Compound, Space group, Method, Result, observed
K4SeTe, R-3m, DFT (PBEsol), shear modulus (Hill average) 7.59 GPa; Young's modulus (Hill average) 19.61 GPa; elastic constant C11 25.18 GPa; elastic constant C12 10.75 GPa; elastic constant C13 10.96 GPa, -
Ru2CoAl4, R-3m, MACE-MPA-0 (machine-learned potential), shear modulus (Hill average) 64.13 GPa; Young's modulus (Hill average) 169.6 GPa; elastic constant C11 263.2 GPa; elastic constant C12 110.8 GPa; elastic constant C13 98.05 GPa; elastic constant C33 289.4 GPa, -
Sr2Ca3Bi2O2, P-4m2, MACE-MPA-0 (machine-learned potential), shear modulus (Hill average) 25.57 GPa; Young's modulus (Hill average) 64.31 GPa; highest zone-centre vibration of the computed cell 392.6 cm⁻¹; energy of mixing from Sr5Bi2O2 and Ca5Bi2O2 in the P4/mmm structure 4.978 meV/atom; Poisson's ratio (Hill average) 0.258; longitudinal speed of sound in a polycrystal 3.922 km/s, -
ScZrRuPt, F-43m, PET-OMat-S (machine-learned potential), shear modulus (Hill average) 21.75 GPa; Young's modulus (Hill average) 62.32 GPa; elastic constant C11 158.4 GPa; elastic constant C12 151.9 GPa; elastic constant C44 57.93 GPa; Poisson's ratio (Hill average) 0.433, -
YIn2AlN4, Pmm2, PET-OMAD-S (machine-learned potential), shear modulus (Hill average) 46.47 GPa; Young's modulus (Hill average) 125.0 GPa; highest zone-centre vibration of the computed cell 665.9 cm⁻¹; Poisson's ratio (Hill average) 0.344; longitudinal speed of sound in a polycrystal 5.853 km/s; transverse speed of sound in a polycrystal 2.851 km/s, -
CdGePAs, I2_12_12_1, DFT (r2SCAN), shear modulus (Hill average) 34.79 GPa; Young's modulus (Hill average) 89.10 GPa; Poisson's ratio (Hill average) 0.281; longitudinal speed of sound in a polycrystal 4.744 km/s; transverse speed of sound in a polycrystal 2.620 km/s, -
CdHgZn4Te6, P3m1, PET-OMat-S+D3(BJ) (machine-learned potential), shear modulus (Hill average) 16.77 GPa; Young's modulus (Hill average) 44.61 GPa; elastic constant C11 64.71 GPa; elastic constant C12 34.05 GPa; elastic constant C13 27.20 GPa; elastic constant C33 88.01 GPa, -
Sr2SSe, R-3m, DFT (PBEsol), shear modulus (Hill average) 31.70 GPa; Young's modulus (Hill average) 78.24 GPa; elastic constant C11 88.76 GPa; elastic constant C12 25.10 GPa; elastic constant C13 33.29 GPa, -
ZrSn6, Fm-3m, DFT (PBEsol), shear modulus (Hill average) 15.23 GPa; Young's modulus (Hill average) 42.41 GPa; elastic constant C11 75.32 GPa; elastic constant C12 61.20 GPa; elastic constant C44 25.31 GPa; Poisson's ratio (Hill average) 0.393, -
SrV2O6, C2/m, CHGNet 0.3.0 (machine-learned potential), shear modulus (Hill average) 12.39 GPa; Young's modulus (Hill average) 34.78 GPa; Poisson's ratio (Hill average) 0.404; longitudinal speed of sound in a polycrystal 5.047 km/s; transverse speed of sound in a polycrystal 2.024 km/s; elastic Debye temperature 263.3 K, -
Pd9Al2Cd, P-3m1, SevenNet-0 (machine-learned potential), shear modulus (Hill average) 35.04 GPa; Young's modulus (Hill average) 97.80 GPa; elastic constant C11 215.5 GPa; elastic constant C12 129.5 GPa; elastic constant C13 120.9 GPa; elastic constant C33 230.5 GPa, -
Ta2Ni3Ir, R-3m, hybrid DFT (HSE06), shear modulus (Hill average) 108.0 GPa; Young's modulus (Hill average) 285.0 GPa; elastic constant C11 442.8 GPa; elastic constant C12 184.5 GPa; elastic constant C13 202.5 GPa; elastic constant C33 323.2 GPa, -
Rb2LaBiTe2S2, P2/m, CAM-B3LYP, shear modulus (Hill average) 19.13 GPa; Young's modulus (Hill average) 47.56 GPa; highest zone-centre vibration of the computed cell 218.6 cm⁻¹; Poisson's ratio (Hill average) 0.243; longitudinal speed of sound in a polycrystal 3.421 km/s; transverse speed of sound in a polycrystal 1.992 km/s, -
Na2InYIBr5, P1, DFT (PBEsol), shear modulus (Hill average) 5.09 GPa; Young's modulus (Hill average) 13.79 GPa; Poisson's ratio (Hill average) 0.355; longitudinal speed of sound in a polycrystal 2.430 km/s; transverse speed of sound in a polycrystal 1.152 km/s, -
ZrTi, P4/mmm, PET-OMAD-S (machine-learned potential), shear modulus (Hill average) 18.78 GPa; Young's modulus (Hill average) 52.64 GPa; highest zone-centre vibration of the computed cell 212.0 cm⁻¹; energy of mixing from Zr and Ti in the Fm-3m structure 24.70 meV/atom; Poisson's ratio (Hill average) 0.401; longitudinal speed of sound in a polycrystal 4.364 km/s, -
CsSiSe3, P-1, PET-MAD-S 1.6+D3(BJ) (machine-learned potential), shear modulus (Hill average) 7.84 GPa; Young's modulus (Hill average) 20.21 GPa; Poisson's ratio (Hill average) 0.289; longitudinal speed of sound in a polycrystal 2.524 km/s; transverse speed of sound in a polycrystal 1.374 km/s; elastic Debye temperature 144.0 K, -
InGaSSe, P6_3mc, vdW-DF, shear modulus (Hill average) 10.50 GPa; Young's modulus (Hill average) 27.00 GPa; elastic constant C11 60.03 GPa; elastic constant C12 17.04 GPa; elastic constant C13 8.13 GPa, -
GaTaO4, F-43m, DFT (PBEsol), shear modulus (Hill average) 17.97 GPa; Young's modulus (Hill average) 50.70 GPa; Poisson's ratio (Hill average) 0.410; longitudinal speed of sound in a polycrystal 5.834 km/s; transverse speed of sound in a polycrystal 2.273 km/s, -
CdAs2, I4_122, DFT (PBEsol), shear modulus (Hill average) 20.26 GPa; Young's modulus (Hill average) 52.90 GPa; elastic constant C11 51.03 GPa; elastic constant C12 38.88 GPa; elastic constant C13 36.97 GPa; elastic constant C33 91.67 GPa, -
Ti2NbAl9, P-3m1, PET-OMAD-S (machine-learned potential), shear modulus (Hill average) 56.51 GPa; Young's modulus (Hill average) 143.5 GPa; highest zone-centre vibration of the computed cell 335.0 cm⁻¹; energy of mixing from TiAl3 and NbAl3 in the Pm-3m structure -3.381 meV/atom; Poisson's ratio (Hill average) 0.270; longitudinal speed of sound in a polycrystal 6.814 km/s, -
wolframite-type InNbO4, -, DFT (r2SCAN), shear modulus (Hill average) 68.48 GPa; Young's modulus (Hill average) 182.6 GPa; Poisson's ratio (Hill average) 0.333; longitudinal speed of sound in a polycrystal 6.641 km/s; transverse speed of sound in a polycrystal 3.323 km/s; elastic Debye temperature 483.1 K, -
B2CSe, I-42d, PET-OMat-S (machine-learned potential), shear modulus (Hill average) 170.8 GPa; Young's modulus (Hill average) 399.5 GPa; elastic constant C11 413.0 GPa; elastic constant C12 79.24 GPa; elastic constant C13 108.9 GPa; elastic constant C33 392.8 GPa, -
NiTa2O6, C2/m, DFT (PBEsol), shear modulus (Hill average) 46.42 GPa; Young's modulus (Hill average) 123.9 GPa; largest spin moment on one atom 1.569 μB; Poisson's ratio (Hill average) 0.335; longitudinal speed of sound in a polycrystal 4.822 km/s; transverse speed of sound in a polycrystal 2.404 km/s, "NiTa2O6 (P42/mnm): ordered moment = 1.93 μB (for Ni, at 2 K, by neutron diffraction, on a powder)"
SnPtO4, Cmmm, MACE-MPA-0 (machine-learned potential), shear modulus (Hill average) 72.00 GPa; Young's modulus (Hill average) 189.8 GPa; Poisson's ratio (Hill average) 0.318; longitudinal speed of sound in a polycrystal 5.578 km/s; transverse speed of sound in a polycrystal 2.880 km/s; elastic Debye temperature 418.8 K, -